crystal; space group; system; method; remark; result; experiment
tetragonal CaMg2Ni2; I4/mmm, #139; -; PBEsol; -; volume 18.6 Å^3/atom; -
calcium titanate-type Al2MgO4; -; uniaxial strain ∥ [100]: +2.25%, transverse dimensions constant; r2SCAN; -; "energy relative to the unstrained structure 6.546 meV atom⁻¹; uniaxial stress (+ tensile, − compressive) 10.65 GPa"; -
Sr2Mg2Ag2Si3Ge; C2; -; PBEsol; -; Debye characteristic temperature from elastic data 372.3 K; -
rhombohedral Cd6HgS6Se; R3m, #160; -; PET-OMat-S (machine-learned potential); without LO-TO splitting; maximum zone-center phonon frequency (no LO-TO splitting) 280 cm^-1; -
6H-SZn; -; -; HSE06; -; calculated smallest direct gap 3.315 eV; band gap 3.84 eV (6H)
orthorhombic AsSc4Se3; Cmmm, #65; -; LDA; -; volume 19.2 Å^3/atom; -
tetragonal MgN2Ta; P4/mmm, #123; -; PBEsol; -; "phonon resistivity ρ_ph perpendicular to c at room temperature 16.47 μΩ-cm; c-axis resistivity due to electron-phonon scattering at room temperature 8.383 μΩ-cm; electron-phonon coupling constant λ 0.724; mean free path of electrons at room temperature 11.58 nm"; -
cubic AgCaEuMg; F-43m, #216; -; r2SCAN; not the ground state; Debye characteristic temperature from elastic data 182.9 K; -
BaSr7Ge16; Pm; -; PET-OMat-S (machine-learned potential); -; volume 27.9 Å^3/atom; -
InGaAs2; Pmn21; -; r2SCAN; -; "lowest ω_opt(Γ) (< 0 if imaginary) 43.01 cm^-1; direction-averaged lattice contribution to the thermal conductivity at room temperature 16.32 W m⁻¹ K⁻¹; isotropic average of the lattice thermal conductivity tensor at room temperature in the absence of isotopic disorder 16.42 W m⁻¹ K⁻¹"; In0.5Ga0.5As (alloy, F-43m): thermal conductivity 0.05 W/(cm K) (polycrystal, lattice part, minimum of the alloy series)
MgZnPbSnS4; P2/m; +1.2% uniaxial strain along [010]; PBEsol; without LO-TO splitting; maximum zone-center phonon frequency (no LO-TO splitting) 259 cm^-1; -
trigonal ISbTe; P3m1, #156; -; PET-OMat-S+D3(BJ) (machine-learned potential); -; volume 35.4 Å^3/atom; ISbTe (C2/m): volume 34.63 Å³/atom (diffraction)
La4O4TeS; Cmmm; +1.6% biaxial strain in the (100) plane; HSE06; -; calculated energy gap 3.20 eV; -
monoclinic Pb5STe4; C2/m, #12; -; PBEsol; -; compression modulus 47 GPa; -
Bi2Sn3Sb6; R3m; -; vdW-DF2; -; density of states within about 0.4 eV of the Fermi energy 0.455 states/eV per atom; -
Pb2TaO4; I4/mmm; at 2 GPa; HSE06; -; density of states within about 0.2 eV of the Fermi energy 0.358 states/eV per atom; -